Computed values

Formula	Space group	System	Functional	Remark	Result	experiment
Nb5Ni6Sn6	Cm	temperature: 1200	PET-MAD, by classical dynamics	-	average coefficient of linear thermal expansion between 300 K and 1200 K from MD simulations using a universal machine-learning potential 8.7 ppm/K	-
Hf7N	P63/mmc	(11-23) surface	r2SCAN	-	surface energy γ 2.15 J/m^2	-
Cs1 Fe1 Te2	I4/mcm, #140	-	r2SCAN+rVV10	-	magnetization M 0.00 μB/atom	-
Cu1 Li3 O2	I-42d, #122	-	r2SCAN	-	magnetization M 0.00 μB/atom	-
Ga8SbBr8Cl7	P2	-	rev-vdW-DF2	-	formation enthalpy -0.81 eV/atom	-
Mn2Ti2F15	P21	-	r2SCAN+U+rVV10	-	theoretical density 2.89 g/cm^3	-
La1 Sb1 Sr3 Te3	P4/mmm, #123	(0 0 1) surface plane	r2SCAN+rVV10	may be polar	surface energy γ 0.52 J/m^2	-
Ge3 Zr4	I-43d, #220	-	r2SCAN	-	formation enthalpy -0.85 eV/atom	-
Fe2 Pd5	C2/c, #15	-	r2SCAN	-	bulk modulus B 174 GPa	-
GaSCl	P3c1	-	HSE06	-	calculated direct band gap 3.95 eV	-
Hf1 Mo7	C2/m, #12	-	r2SCAN	-	ρ × λ 10.2 10⁻¹⁶ Ω m²; minimum ρλ over the transport axes 9.2 10⁻¹⁶ Ω m²; highest ρλ among the transport axes 11.8 10⁻¹⁶ Ω m²; transport spin polarization (negative if minority spins dominate) 0.00 %	-
Pd1 Pt2 Si1	Cmcm, #63	(0 1 0) surface plane, slab: large	RPBE	-	ΔE_H (RPBE) -0.37 eV; ΔE_S (RPBE) -1.35 eV; ΔE_H* − ΔE_S* (RPBE) 0.98 eV	-
LiZn2BS4	Pnma	-	r2SCAN	-	hole polaron level depth (ε_pol − E_VBM) 0.78 eV; hole self-trapping energy 0.23 eV	-
Be3CdPo4	I-42m	-	DD-RSH-CAM with spin-orbit coupling	-	calculated bandgap 1.10 eV	-
As1 Cu1 Sr1	P63/mmc, #194	-	r2SCAN	-	volume 22.3 A^3/atom	-
Mg1 P2 Rb2 S6	Pnnm, #58	-	r2SCAN+rVV10	-	theoretical density 2.65 g/cm^3; energy relative to the most stable decomposition products -25 meV atom⁻¹; cohesive energy per atom 3.69 eV/atom	-
O31 Se16	P1, #1	-	r2SCAN+rVV10	-	theoretical density 4.22 g/cm^3; energy relative to the most stable decomposition products 21 meV atom⁻¹; cohesive energy per atom 3.52 eV/atom	-
As3 Ca1 La2 Pt3	R-3c, #167	-	r2SCAN	-	formation enthalpy -1.37 eV/atom	-
La1 Mg1 O6 Sr1 Ta1	P21, #4	-	r2SCAN	-	theoretical density 6.90 g/cm^3; energy relative to the most stable decomposition products -16 meV atom⁻¹; cohesive energy per atom 6.65 eV/atom	-
As1 Hf4 N4 Te1	Pmmm, #47	-	r2SCAN	-	modulus of elasticity in shear 51 GPa; E 135 GPa	-
Fe1 Pd4	C2/m, #12	-	r2SCAN	-	weighted surface energy of the Wulff shape 1.50 J/m^2; area fraction of the dominant facet family in the Wulff shape 29 %; equilibrium morphology flatness 1.06; equilibrium crystal shape (ECS) elongation 1.11; sphericity Ψ of the equilibrium particle shape 0.90; 5 nm particle formation energy 0.081 eV/atom	-
CaIrO3	Cmcm	-	r2SCAN	-	volume 11.3 A^3/atom	volume 11.29 Å³/atom (2 K, diffraction)
LiCu2AsS4	I-4	-	HSE06	-	volume 18.9 A^3/atom	-
Ge1 Hf1 Zr2	P42/n, #86	(2 1 1) surface plane	r2SCAN	-	surface energy γ 1.94 J/m^2	-
B4 Ge1 O7	P-1, #2	-	r2SCAN	-	area fraction of the dominant facet family in the Wulff shape 67 %; equilibrium crystal shape (ECS) elongation 2.85; 5 nm particle formation energy -2.267 eV/atom	-
Ta2O5	Pnma	-	r2SCAN	-	formation enthalpy -3.02 eV/atom	Ta2O5 (β, orthorhombic): formation enthalpy -2047.3 kJ/mol
VO2F·H2O	P1, #1	-	HSE06	-	calculated direct band gap 3.90 eV	-
Cd3Zn7Al4Se15	P1	-	r2SCANh	-	magnetization M 0.00 μB/atom	-
Al2Te3	P21/c	-	r2SCAN+D4	-	magnetization M 0.00 μB/atom	-
As3 Ga7 O18	P2/m, #10	-	r2SCAN+rVV10	-	theoretical density 5.92 g/cm^3; energy relative to the most stable decomposition products 54 meV atom⁻¹; cohesive energy per atom 4.73 eV/atom	-
Ba1 Hg1 Pd2 Pt6 Si8	P1, #1	-	PBEsol	-	bulk modulus B 136 GPa	-
titanium diantimonide	Pnnm, #58	-	r2SCAN+rVV10	-	bulk modulus B 90 GPa	TiSb2 (CuAl2-type, I4/mcm): bulk modulus 91 GPa (resonant ultrasound spectroscopy)